First-principles data

PET-MAD-S 1.6 (machine-learned potential) gives AlB2-type tantalum diboride in P6/mmm, No. 191 (under uniaxial strain of +2.4% in the [11-20] direction) a lowest optical phonon at the zone centre (negative if imaginary) of 396.0 cm⁻¹. PBEsol+DMFT predicts that Co2AgSi4 in R-3m has a largest lasting moment of a d shell in the paramagnet of 0.048 μB, a largest instantaneous moment of a d shell of 1.286 μB and a mass enhancement of the quasiparticles of 1.109. r2SCAN gives Sn₃SeTe₂ in I4/mmm, No. 139 a volume of 30.7 Å³/atom. DSH predicts that C₆H₅IN₂ in P-1, No. 2 has a theoretical smallest direct gap of 3.468 eV. PET-OMat-S (machine-learned potential) gives CoPdNi₆ in P-6m2, No. 187 a volume of 11.4 Å³/atom. HSE06 predicts that iron disilicide in Fm-3m, No. 225 has a density of states within about 0.2 eV of the Fermi level of 0.604 states/eV per atom and a mean Fermi velocity of 6.774 10⁵ m/s. SevenNet-l3i5 (machine-learned potential) gives β-MgMoO4 in C2/m a volume of 14.0 Å³/atom. Experimentally, MgMoO4 (C2/m) has a volume of 13.23 Å³/atom (293 K, diffraction). WC gives Zn₅Se₄Te in I4/mmm, No. 139 a density of states within about 0.2 eV of the Fermi level of 0.366 states/eV per atom. OFR2 gives Fe₇Pt in Pmmm, No. 47 a density of states within about 0.2 eV of the Fermi level of 0.557 states/eV per atom, a spin polarisation near the Fermi level of -40.31 % and a largest spin moment on one atom of 2.864 μB. r2SCAN gives Ba₅AuZn₄ in P4/mmm, No. 123 (under uniaxial strain of +1.5% in the [100] direction) (remark: doubtful) an energy relative to the unstrained cell of 1.006 meV/atom. PBEsol gives NaAgBaFeV2O8 in P3m1 (+1% biaxial strain in the (0001) plane) (remark: doubtful: a missing or small moment may come from starting with too little spin, or none) a theoretical band gap of 0.76 eV. HSE06 predicts that Na2AlBSe4 in I-4 has an electron effective mass of 0.23 m_e.